Crystal & Space group & System & measured & Theory & Remark & Top optical phonon [cm-1] \\
\hline
LuF3 (lutetium fluoride) & Pm-3m, cubic & +1.2% uniaxial strain along [001] & unstrained LuF3 (Pnma): highest zone-centre phonon = 528 cm⁻¹ (295 K, polarized Raman) & PBEsol & without LO-TO splitting & 434 \\